Computed values

InGaNAs(11-20) surface (P3m1), 5.6 Å thick film by DFT-PBE -> mean distance to the nearest neighbour 2.172 Å, distance between the film's outermost nuclei 4.787 Å, shortest distance between two atoms 1.913 Å
HfZrN (Pmn21), (100) surface, 8.2 Å film by DFT-PBE -> surface energy 2.26 J/m²
gamma-Si3N4 (Fd-3m) by PBE0@PBE -> computed widest gap near the Fermi level 5.434 eV, computed gap between filled and empty levels 5.434 eV [experiment: band gap = 4.8 eV (cubic spinel, powder, soft X-ray absorption and emission spectroscopy)]
β-Ga2Se3 by rev-vdW-DF2 (remark: doubtful: it includes the strain energy of another functional's geometry) -> formation energy -0.56 eV per atom [experiment: Ga2Se3 (phase not stated): formation enthalpy = -406 kJ/mol (298 K, emf cell)]
ordered MgI0.75Br1.25, atomically thin sheet by PBE+D3(BJ) -> ionization potential 6.30 eV
CdHg2Te3 (Imm2) by PET-OMat-S (machine-learned potential) -> formation energy -0.26 eV per atom
LiSi2N3 (Cmc21), (110) surface, 13.7 Å film by HSE06@PBE -> ionization potential 6.44 eV
TiGeO4(010) surface (Cmmm), 6.4 Å thick film by PBE+U (remark: doubtful: it includes the strain energy of another functional's geometry) -> surface energy 0.69 J/m²
ordered PdGe0.5Si0.5(001) surface (P2_1), 5.4 Å thick film by DFT-PBE -> surface energy 0.68 J/m²
C1b NiMnSb(110) surface, 10.3 Å thick film by DFT-r2SCAN -> density of states within about 0.2 eV of the Fermi level 0.365 states/eV per atom, spin polarisation near the Fermi level 44.41 %, largest spin moment on one atom 4.036 μB
ordered Ta0.5Nb0.5C (R-3m), neutral Nb vacancy (V_Nb), 28-atom cell, μi = μi(pure element) by DFT-PBEsol -> formation energy 4.48 eV
ordered PtNiSi0.5Ge1.5 (Pm) by AM05 -> density of states within about 0.4 eV of the Fermi level 0.337 states/eV per atom
WGeSn (C2/m), (100) surface, 8.6 Å film by DFT-r2SCAN -> density of states within about 0.2 eV of the Fermi level 0.525 states/eV per atom
ScZnAlO4 (R3m) by DFT-PBEsol -> elastic constant C33 301.7 GPa, elastic constant C44 62.78 GPa, Poisson's ratio (Hill average) 0.331, longitudinal speed of sound in a polycrystal 7.929 km/s, transverse speed of sound in a polycrystal 3.984 km/s, elastic Debye temperature 602.8 K
B3 AlP(110) surface, 9.7 Å thick film by DFT-r2SCAN -> surface energy 1.04 J/m²
CuAl3(010) surface (R-3m), 7.0 Å thick film by DFT-r2SCAN -> work function 4.23 eV
ordered Sr0.5Ca0.5TiO3(100) surface (I-42m), 5.4 Å thick film by MACE-MPA-0 (machine-learned potential) -> surface energy 0.75 J/m²
ZrSiC2(11-20) surface (P3m1), 8.2 Å thick film by PET-OMat-S (machine-learned potential) (remark: doubtful: the cells may differ in a second way, such as a distortion that only some of them made, so their differences needn't come from the stated change) -> surface energy 1.08 J/m²
In2SeS (P3m1), sheet, 4 layers by PBE+D3(BJ) -> mean distance to the nearest neighbour 2.598 Å, height between the outermost atoms 29.81 Å, mean spacing of the layers 8.180 Å
Sc4InN5 (I4/mmm) by PET-OMat-S (machine-learned potential) -> elastic constant C44 135.5 GPa, Poisson's ratio (Hill average) 0.216, longitudinal speed of sound in a polycrystal 8.354 km/s, transverse speed of sound in a polycrystal 5.030 km/s, elastic Debye temperature 726.4 K
Pb2CuTeO6 (I4/m), P at the O position (P_O) (1-fold site), 1 in every 30 substituted by DFT-r2SCAN -> substitution energy 4.59 eV
Zn6SeS2Te3 (P31m) by PET-MAD-S 1.6 (machine-learned potential) -> bulk modulus 56 GPa
Ta3W3C5 (Cm) by DFT-PBEsol -> formation energy -0.30 eV per atom
AgIn(11-20) surface (P-6m2), 7.9 Å thick film by vdW-DF-cx -> density of states within about 0.2 eV of the Fermi level 0.327 states/eV per atom